DFT results

PBEsol run on PdZrWSe6, V_Se^0 (site 2 of 6) in a sheet, 27-atom supercell (remark: doubtful) finished: electron work function = 5.09 eV
SevenNet-0 (machine-learned potential) run on Ag2ZnSnO4 in #7 finished: volume per atom = 15.7 Å³/atom
PBEsol run on Ag5Cu3 in #123, Li_Ag (site 2 of 3), substituted fraction x = 1/20 finished: substitution energy = -0.44 eV
PBEsol+U run on MgCuAgI4 in #82 finished: computed electronic band gap = 2.33 eV
r2SCAN+SOC run on ScZr3Co8 in #160, Ti_Sc, substituted fraction x = 1/4 finished: average DOS within approximately ±0.4 eV of the Fermi level = 1.216 states/eV per atom
PBEsol run on alpha-trizinc divanadate, Ag_V, substituted fraction x = 1/4 finished: substitution energy = 11.94 eV
HSE06 run on Nb2CuC in #194, (11-20) slab, 7.8 Å thick layer (remark: doubtful: it includes the strain energy of another functional's geometry) finished: γ_surf = 2.34 J/m²
r2SCAN run on CdCo2F6 in #162 finished: volume per atom = 12.7 Å³/atom
optB86b-vdW run on Rh3Al4 in #166, (0001) slab, 20.2 Å thick layer (remark: doubtful: it includes the strain energy of another functional's geometry) finished: γ_surf = 1.70 J/m²
SevenNet-0 (machine-learned potential) run on RbAgGaF6 in #5 (remark: doubtful; without LO-TO splitting) finished: maximum zone-center phonon frequency (no LO-TO splitting) = 445 1/cm
PBEsol run on Ti2InGa in #123, Hf_Ti, substituted fraction x = 1/16 finished: average DOS within approximately ±0.4 eV of the Fermi level = 0.741 states/eV per atom
SevenNet-0 (machine-learned potential) run on Ni2CuIn in #139, (100) slab, 7.7 Å thick layer finished: γ_surf = 1.29 J/m²
HSE06 run on K5AuCl4 in #12, (110) slab, 12.6 Å thick layer finished: γ_surf = 0.29 J/m²
r2SCAN+rVV10 run on Cr3Au5 in #65 (remark: not the ground state) finished: computed electronic band gap = 0.00 eV
PBEsol run on Y5P4Sb in #166, (11-20) slab, 8.0 Å thick layer finished: electron work function = 3.79 eV
r2SCAN+D3(BJ)-ATM run on WMo2S3Se3 in P3m1, neutral Mo vacancy (next to 3 S and 3 Se), 36-atom cell (remark: doubtful: the moment doesn't fit the electron count, so bands are partly filled on this k-mesh) finished: total spin magnetic moment of the cell = 1.875 Bohr magnetons, largest local magnetic moment (spin contribution) = 0.249 Bohr magnetons
LDA run on Ga6AlAs4Sb3 in #8, Ga_As^0 (site 1 of 4), relative to the pure elements, supercell of 42 atoms (remark: doubtful: it includes the strain energy of another functional's geometry) finished: E_form = 1.60 eV
rMS-RPBEl run on stannite Cu2HgSnS4, Se_Sn, substituted fraction x = 1/5 finished: computed largest spacing between adjacent energy levels near the Fermi level = 0.288 eV, computed gap between the highest occupied and lowest unoccupied levels = 0.288 eV [experiment: undoped Cu2HgSnS4 (I-42m): band gap 0.83 eV (powder, UV/Vis/NIR diffuse reflectance)]
r2SCAN run on La3Pt2NiIn3 in #157, In_i^0, relative to the pure elements, supercell of 27 atoms finished: E_form = 2.56 eV
PBEsol run on Ho2SbO2 in I4/mmm finished: cell parameter a = 3.790 Å, lattice parameter c = 13.25 Å, mass density = 8.439 g/cc, mean NN distance = 2.449 Å, shortest interatomic distance d_min = 2.194 Å [experiment: a = 3.828 Å (single crystal, 293 K, single-crystal X-ray diffraction)]
HISS run on La4PdPSe2 in #10 finished: bulk elastic modulus = 71 GPa
PBEsol run on Ag2CuInS4 in I-4 finished: formation energy from the elements = -0.24 eV atom⁻¹
PET-OMat-S (machine-learned potential) run on Zr6RhSn in #200, Au_Rh, substituted fraction x = 1/4 finished: substitution energy = -0.40 eV
vdW-DF-C09 run on HgZnS2 in #26 finished: hole effective mass (harmonic mean over directions) = 0.243 m_0, shear modulus (VRH average) = 17.67 GPa, VRH Young's modulus = 48.81 GPa, Hill-averaged Poisson ratio = 0.381, polycrystalline P-wave velocity = 3.894 km/s